Computed values

GGA-PBE predicts that BaCl₂F₂Sr in Imma, #74 (+1.5% uniaxial strain along [001], other dimensions held) has a hole effective mass (harmonic mean over directions) of 1.589 m_e, a ΔE vs. the undeformed cell of 0.600 meV/atom and a uniaxial stress (+ tensile, − compressive) of 0.797 GPa. GGA-PBEsol gives AlGaIn₂O₆ in R3, #146 an enthalpy of formation of -2.07 eV per atom. SevenNet-l3i5 (machine-learned potential) predicts that GaLiP₂Sr in I-4m2, #119 (+1% uniaxial strain along [110]) has a lowest Γ-point phonon frequency excluding acoustic modes (imaginary reported as negative) of 41.03 cm⁻¹. PBE+D3(BJ) gives ordered MgS₀.₅Te₀.₅ in P3m1, #156 (+2% biaxial strain in the (11-20) plane) an average volume per atom of 27.7 Å³ per atom. GGA-PBEsol predicts that cubic HfO₃Sr in Pm-3m, #221 (remark: doubtful) has a hole effective mass (harmonic mean over directions) of 1.223 m_e. In the lab, AlSb (F-43m) shows a volume of 28.86 Å³/atom (diffraction). PBE+D3(BJ) predicts that cubic AlSb has an average volume per atom of 29.0 Å³ per atom. GGA-PBEsol gives Al₄As₂NP in I-4, #82 an average volume per atom of 18.3 Å³ per atom. GGA-PBEsol gives Cu₂InSb in P4/mmm, #123 (on the lattice of Ag2InSb) an average band velocity magnitude at EF of 9.056 10⁵ m/s. PET-MAD-S 1.6 (machine-learned potential) gives GeO₄Ti in Pmmm, #47 (+2% uniaxial strain along [100]) an average volume per atom of 9.9 Å³ per atom. GGA-PBEsol gives rock-salt CdO a shear modulus (VRH average) of 48.47 GPa, a Hill-averaged Young's modulus of 131.1 GPa, a single-crystal elastic constant C11 of 216.1 GPa, a single-crystal elastic constant C12 of 113.6 GPa, a single-crystal elastic constant C44 of 46.70 GPa and a Poisson's ratio νH in the Hill approximation of 0.352. GGA-PBEsol gives InPb in R-3m, #166 (on the lattice of HgIn) an average DOS within approximately ±0.2 eV of the Fermi level of 0.502 states/eV per atom, an average band velocity magnitude at EF of 12.48 10⁵ m/s, a direction-averaged Drude plasma frequency of 10.44 eV, a Drude ħω_p (ab-plane component) of 10.25 eV, a Drude ħω_p (c-axis component) of 10.81 eV and a ρ × λ (directional average) of 6.788 10⁻¹⁶ Ω m². GGA-PBE predicts that CdCsF₃ in Pm-3m, #221 has a calculated E_gap of 3.52 eV. GGA-PBEsol predicts that Cu₄MgS₄Se in R3m, #160 has a density of 4.364 g/cc, an average nearest-neighbor distance ⟨dNN⟩ of 2.249 Å, a unit-cell parameter a of 3.704 Å, a c of 46.65 Å and a mean distance d_avg of the 4 nearest atoms from the Cu site of 2.269 Å. In the lab, unstrained Ga3Ta (I4/mmm) shows a volume of 16.05 Å³/atom (diffraction). PET-OMAD-S (machine-learned potential) predicts that D022 Ga₃Ta (+1% biaxial strain in the (001) plane) has an average volume per atom of 15.6 Å³ per atom. PET-MAD-S 1.6 (machine-learned potential) gives CdMgSSe in Pmm2, #25 a shear modulus (VRH average) of 17.83 GPa, a Hill-averaged Young's modulus of 48.13 GPa, a Poisson's ratio νH in the Hill approximation of 0.350, a polycrystalline longitudinal sound velocity of 4.388 km s⁻¹, a vt (polycrystal) of 2.109 km s⁻¹ and a ΘD (elastic) of 239.3 K. As measured, Mo0.5W0.5Se2 (monolayer, P63/mmc) has an optical gap of 1.57 eV (monolayer, 300 K, photoluminescence). rev-vdW-DF2 predicts that WMoSe4 in P-6m2 (+1.6% biaxial strain in the (0001) plane, other dimensions held) has a calculated E_gap of 0.83 eV. r²SCAN predicts that Mg3ZnO4 in Pm-3m (+3.6% shear strain between [001] and [110]) has a ΔE vs. the undeformed cell of 5.297 meV/atom and a shearing stress of 5.031 GPa. GGA-PBEsol predicts that ordered InAs₀.₅P₀.₅ in P-4m2, #115 (-1.2% biaxial strain in the (001) plane) (remark: without LO-TO splitting) has a highest Γ-point phonon frequency of 301 cm⁻¹. GGA-PBE predicts that As₂Ge₂Te₅ in P-3m1, #164 (at 0.5 GPa) has a calculated E_gap of 0.26 eV. PET-OMat-S+D3(BJ) (machine-learned potential) predicts that Sc2Al3B3N8 in Pm has a lowest Γ-point phonon frequency excluding acoustic modes (imaginary reported as negative) of -307.1 cm⁻¹. GGA-PBEsol gives hexagonal Si₂V (-2.4% uniaxial strain along [11-20]) an average DOS within approximately ±0.2 eV of the Fermi level of 0.588 states/eV per atom, a ΔE vs. the undeformed cell of 9.074 meV/atom and a uniaxial stress (+ tensile, − compressive) of -9.688 GPa. GGA-PBE predicts that γ-Mg₂O₄Si (-3% biaxial strain in the (001) plane) has an average electron effective mass of 0.40 m_e. GGA-PBE predicts that AlInMnNi in P4/mmm (+3% biaxial strain in the (001) plane, other dimensions held) has an average DOS within approximately ±0.2 eV of the Fermi level of 0.549 states/eV per atom, a spin polarization near EF of -7.20 %, a maximum atom-resolved spin moment of 3.105 μB, a ΔE vs. the undeformed cell of 15.03 meV/atom and a mean in-plane stress σ∥ (positive = tensile) of 5.597 GPa. GGA-PBEsol predicts that IrPtSi₂ in Pmn2₁, #31 (+2% biaxial strain in the (001) plane) has a unit-cell parameter a of 3.614 Å, a unit-cell parameter b of 5.536 Å, a c of 5.927 Å, a density of 12.42 g/cc, an average nearest-neighbor distance ⟨dNN⟩ of 2.412 Å and a minimum distance from Pt to its nearest neighbors of 2.412 Å. rSCAN gives WVO4 in Pmn21 (+3% biaxial strain in the (010) plane) an average DOS within approximately ±0.4 eV of the Fermi level of 0.371 states/eV per atom, a spin polarization near EF of 51.14 % and a maximum atom-resolved spin moment of 1.733 μB. GGA-PBEsol gives a freestanding sheet of ordered WS₁.₅Se₀.₅ an enthalpy of formation of -0.83 eV per atom. In experiments on unstrained Cu6Sn5 (C2/c), the volume is 17.78 Å³/atom (diffraction). MACE-MPA-0 (machine-learned potential) gives Cu₆Sn₅ in C2/c, #15 (+1.5% biaxial strain in the (001) plane) an average volume per atom of 18.6 Å³ per atom. GGA-PBEsol gives Ni3PdInBi in P3m1 a density of 11.36 g/cc, an average nearest-neighbor distance ⟨dNN⟩ of 2.562 Å, a unit-cell parameter a of 4.363 Å, a c of 5.377 Å and a mean distance d_avg of the 14 nearest atoms from the Pd site of 2.837 Å. PET-OMAD-S (machine-learned potential) predicts that Ga₄Se₇Sn in Pc, #7 (-1% uniaxial strain along [001]) has a ΔE vs. the undeformed cell of 0.382 meV/atom and a uniaxial stress (+ tensile, − compressive) of -0.464 GPa. PET-OMAD-S (machine-learned potential) gives AgBi₂Mg₄Sb₃ in Pm, #6 an enthalpy of formation of -0.09 eV per atom. DFT-LDA gives STeTi in P-6m2, #187 an average DOS within approximately ±0.2 eV of the Fermi level of 0.825 states/eV per atom and a maximum atom-resolved spin moment of 0.042 μB. DFT-LDA predicts that ordered Si₀.₅Ge₀.₂₅Sn₀.₂₅ in Pmm2, #25 (+3% biaxial strain in the (001) plane, other dimensions held) has an average nearest-neighbor distance ⟨dNN⟩ of 2.482 Å, a minimum distance from Si to its nearest neighbors of 2.435 Å and a maximum distance from Si to its first-shell neighbors of 2.590 Å.